{"compound": "CaMn3Pt4O12", "space_group": "Immm", "method": "PBE+U", "average volume per atom [Å³ per atom]": 11.6}
{"compound": "LaFe3Si2", "space_group": "P6/mmm", "method": "DFT (PBE)", "electronic density of states near the Fermi level (within about 0.4 eV) [states/eV per atom]": 0.930, "largest atomic spin magnetic moment [μB]": 1.583}
{"compound": "RuNiSi", "space_group": "F-43m", "method": "DFT (r2SCAN)", "average volume per atom [Å³ per atom]": 13.6}
{"compound": "Hf5Al2C3", "space_group": "R-3m", "method": "optB88-vdW", "remark": "doubtful: it includes the strain energy of another functional's geometry", "formation energy [eV atom⁻¹]": -0.90}
{"compound": "Al4GeSiS10", "space_group": "Pmn2_1", "method": "PET-OMat-S (machine-learned potential)", "remark": "without LO-TO splitting", "highest optical phonon frequency at Γ [1/cm]": 565}
{"compound": "TiTaNbN3", "space_group": "C2/m", "method": "DFT (PBEsol)", "formation energy [eV atom⁻¹]": -1.42}
{"compound": "Bi2CuSn", "space_group": "C2/m", "system": "0.5 GPa", "method": "DFT (PBEsol)", "unit-cell parameter b [Å]": 4.096, "lattice parameter c [Å]": 8.947, "volumetric mass density [g/cc]": 10.05, "avg. NN distance rNN [Å]": 2.892, "mean Bi-site bond distance (CN = 3) [Å]": 2.772}
{"compound": "VPtS4", "space_group": "P2/m", "system": "in the unit cell of TaPtS4", "method": "DFT (r2SCAN)", "electronic density of states near the Fermi level (within about 0.2 eV) [states/eV per atom]": 0.411, "spin polarization near EF [%]": 72.28, "largest atomic spin magnetic moment [μB]": 1.186}
{"compound": "CdHgSTe", "space_group": "P3m1", "system": "biaxially strained by -1% in the (0001) plane", "method": "PET-OMat-S (machine-learned potential)", "average volume per atom [Å³ per atom]": 31.1}
{"compound": "GaAlN2", "space_group": "P3m1", "system": "uniaxial strain ∥ [0001]: -1%", "method": "HSE06@PBE", "calculated Eg (direct) [eV]": 4.164}
{"compound": "FeCoNi2B2", "space_group": "Fmm2", "system": "uniaxial strain ∥ [010]: +2.4%", "method": "RPBE", "electronic density of states near the Fermi level (within about 0.2 eV) [states/eV per atom]": 0.808, "spin polarization near EF [%]": -36.07, "largest atomic spin magnetic moment [μB]": 2.116}
{"compound": "WVSSe3", "space_group": "P3m1", "system": "in the unit cell of WMoSSe3", "method": "LDA (VWN)", "electronic density of states near the Fermi level (within about 0.2 eV) [states/eV per atom]": 0.396, "spin polarization near EF [%]": -8.29, "largest atomic spin magnetic moment [μB]": 0.562}
{"compound": "HfO2", "space_group": "P42/nmc", "system": "+1.5% biaxial strain in the (001) plane", "lab value": "unstrained HfO2 (monoclinic, P21/c): band gap = 6.0 eV (approximate)", "method": "DFT (LDA)", "calculated electronic band gap [eV]": 4.22}
{"compound": "Pb2ZrSnO6", "space_group": "R3m", "method": "PW91", "formation energy [eV atom⁻¹]": -2.06}
{"compound": "LiInO2", "space_group": "R-3m", "system": "uniaxial strain ∥ [0001]: +1.5%", "method": "DFT (PBEsol)", "energy difference ΔE with respect to the unstrained lattice [meV atom⁻¹]": 0.795, "σ_uniaxial (tensile > 0) [GPa]": 1.959}
{"compound": "ZrN", "space_group": "P6_3/mmc", "system": "biaxially strained by -1% in the (11-20) plane", "method": "PET-MAD-S 1.6 (machine-learned potential)", "energy difference ΔE with respect to the unstrained lattice [meV atom⁻¹]": 4.180, "avg. in-plane stress (+ = tension) [GPa]": -5.721}
{"compound": "LaAl2Ga2", "space_group": "P-3m1", "method": "SevenNet-l3i5 (machine-learned potential)", "remark": "without LO-TO splitting", "highest optical phonon frequency at Γ [1/cm]": 240}
{"compound": "SrScGeH", "space_group": "P-6m2", "method": "DFT (PBEsol)", "remark": "without LO-TO splitting", "highest optical phonon frequency at Γ [1/cm]": 801}
{"compound": "zinc-blende GaSb", "space_group": "F-43m", "lab value": "band gap = 0.67 eV", "method": "DFT (LDA)", "remark": "doubtful: the gap is so narrow that the bands may be crossed or inverted", "calculated Eg (direct) [eV]": 0.127}
{"compound": "NaCl-type TlI", "system": "biaxially strained by +1% in the (001) plane", "lab value": "unstrained TlI (CsCl type, Pm-3m): zone-centre TO phonon = 52 cm⁻¹", "method": "DFT (PBE)", "remark": "without LO-TO splitting", "highest optical phonon frequency at Γ [1/cm]": 43}
{"compound": "AuScCl4", "space_group": "C2/m", "method": "PBE+D3(BJ)", "average volume per atom [Å³ per atom]": 25.8}
{"compound": "C2GeSi", "space_group": "C2/m", "method": "DFT (r2SCAN)", "electronic density of states near the Fermi level (within about 0.2 eV) [states/eV per atom]": 0.225}
{"compound": "VSSe", "space_group": "P3m1", "method": "r²SCAN+rVV10", "total magnetic moment per atom [μ_B/atom]": 0.30}
{"compound": "TiO", "space_group": "P-62m", "method": "DFT (LDA)", "remark": "doubtful: it includes the strain energy of another functional's geometry", "total-energy difference E − E_C2/m [meV atom⁻¹]": -69.61}
{"compound": "SrLu2SnO6", "space_group": "R32", "system": "in the unit cell of SrSc2SnO6", "method": "DFT (PBE)", "avg. NN distance rNN [Å]": 2.054, "mean Lu-site bond distance (CN = 6) [Å]": 2.150}
{"compound": "Ag2GeS3", "space_group": "Cmc2_1", "lab value": "smallest direct gap = 2.13 eV (powder, UV-vis diffuse reflectance)", "method": "PBE0@PBE", "calculated Eg (direct) [eV]": 2.502}
{"compound": "YMoSi", "space_group": "P4/nmm", "method": "RPBE", "remark": "doubtful: the cell is unstable against strain in DFT", "elastic stiffness coefficient c11 [GPa]": 134.2, "elastic stiffness coefficient c12 [GPa]": 148.3, "elastic stiffness coefficient c13 [GPa]": 61.15, "elastic stiffness coefficient c33 [GPa]": 182.3, "elastic stiffness coefficient c44 [GPa]": 74.65}
{"compound": "rutile TiO2", "space_group": "P4_2/mnm", "system": "uniaxial strain ∥ [001]: +1%", "lab value": "unstrained TiO2 (rutile, P42/mnm): highest zone-centre phonon = 826 cm⁻¹ (B2g, highest Raman-active mode)", "method": "MACE-MPA-0 (machine-learned potential)", "remark": "without LO-TO splitting", "highest optical phonon frequency at Γ [1/cm]": 761}
{"compound": "Bi3Se4Br", "space_group": "C2/m", "method": "SevenNet-l3i5 (machine-learned potential)", "average volume per atom [Å³ per atom]": 30.7}
{"compound": "VWMo2S8", "space_group": "P-6m2", "method": "DFT (LDA)", "electronic density of states near the Fermi level (within about 0.4 eV) [states/eV per atom]": 0.210, "largest atomic spin magnetic moment [μB]": 0.030}
{"compound": "gupeiite (Fe3Si)", "lab value": "volume = 11.34 Å³/atom (diffraction)", "method": "DFT (PBE)", "average volume per atom [Å³ per atom]": 11.0}
{"compound": "9R-ZnS", "space_group": "R3m", "lab value": "ZnS (phase not stated): band gap = 3.68 eV (bulk, approximate value)", "method": "DFT (PBEsol)", "calculated electronic band gap [eV]": 2.13}